First-principles data

PET-OMAD-S (machine-learned potential) predicts that PVO$_4$ in I4$_1$/a (remark: without LO-TO splitting) has a maximum zone-center phonon frequency (no LO-TO splitting) of 930 cm^-1.
SevenNet-0 (machine-learned potential) gives CsInPb$_2$F$_6$ in R3 (remark: without LO-TO splitting) a maximum zone-center phonon frequency (no LO-TO splitting) of 334 cm^-1.
PBEsol gives O3-lithium nickel dioxide a density of states within about 0.2 eV of the Fermi energy of 0.593 states/eV per atom, a mean carrier speed at the Fermi energy of 1.645 10⁵ m/s, a spin polarisation of the electronic states near the Fermi level of 99.94 %, a VRH shear modulus G of 36.88 GPa, a Hill-averaged Young's modulus of 101.5 GPa and an elastic constant C$_{11}$ of 228.9 GPa.
PBE0@PBE gives CdZnSe2 in P-4m2 a computed lowest direct band-gap energy E$_{dir}$ of 2.459 eV. As measured, CdZnSe2 (alloy, F-43m) has a band gap of 2.1 eV (experimental value quoted from Adachi's 2009 compilation).
PET-OMat-S (machine-learned potential) gives Sr$_3$Rh$_2$S$_7$ in I4/mmm a formation enthalpy of -1.0 eV atom⁻¹.
CHGNet 0.3.0 (machine-learned potential) predicts that α-Sn in Fd-3m has a volume of 37 A^3/atom. Experimentally, it has a volume of 34.19 Å³/atom (diffraction).
PBEsol predicts that K2AgVTe4 in Fddd has a volume of 33 A^3/atom.
PET-MAD-S 1.6 (machine-learned potential) gives ordered ZrSi$_{0.875}$Ge$_{0.125}$ in C2/m (remark: without LO-TO splitting) a maximum zone-center phonon frequency (no LO-TO splitting) of 371 cm^-1.